Calculated properties

Calculations on CrSi2-type niobium digermanide with DFT (r2SCAN) yield a V/N of 16 A^3/atom.
Calculations on LiNi3O4 in C2/m with r²SCAN+U+rVV10 yield a V/N of 9 A^3/atom.
Calculations on HoRhIn in P-62m with DFT-PBEsol yield a V/N of 20 A^3/atom. In the lab, it shows a volume of 20.72 Å³/atom (diffraction).
With DFT (r2SCAN), we obtain for Sr4CoTaO8 in Cmmm a V/N of 13 A^3/atom.
Calculations on Ca2Pd6Be in Fm-3m with DFT (r2SCAN) yield a V/N of 16 A^3/atom.
With DFT (r2SCAN), we obtain for Zn2SnSe4 in I-4 a V/N of 26 A^3/atom.
With hybrid DFT (HSE06), we obtain for Ca5Si2N6 in C2/m a V/N of 14 A^3/atom. Experiment gives it a volume of 14.34 Å³/atom (293 K, diffraction).
Calculations on SrGd2O4 in Pnma with r²SCAN+rVV10 yield a V/N of 15 A^3/atom. As measured, it has a volume of 15.12 Å³/atom (diffraction).
Calculations on Hf3C2O in C2/m with DFT (r2SCAN) yield a V/N of 12 A^3/atom.
Calculations on YMg5Pd6 in Cmmm with DFT (r2SCAN) yield a V/N of 17 A^3/atom.
Calculations on Ba7CaGe8O24 in P1 with hybrid DFT (HSE06) yield a V/N of 17 A^3/atom.
Calculations on AuScO2 in P63/mmc with r²SCAN+U+rVV10 yield a V/N of 14 A^3/atom.
Calculations on MgFe2PdO6 in R3 with r²SCAN+U yield a V/N of 10 A^3/atom.
With DFT (r2SCAN), we obtain for TmMnGe in P-62m a V/N of 19 A^3/atom. As measured, TmMnGe (P-62m) has a volume of 19.01 Å³/atom (diffraction).
With DFT (r2SCAN), we obtain for AgZn2BO4 in I-42m a V/N of 10 A^3/atom.
Calculations on Mn5GeSi2 in Amm2 with r²SCAN+rVV10 yield a V/N of 13 A^3/atom.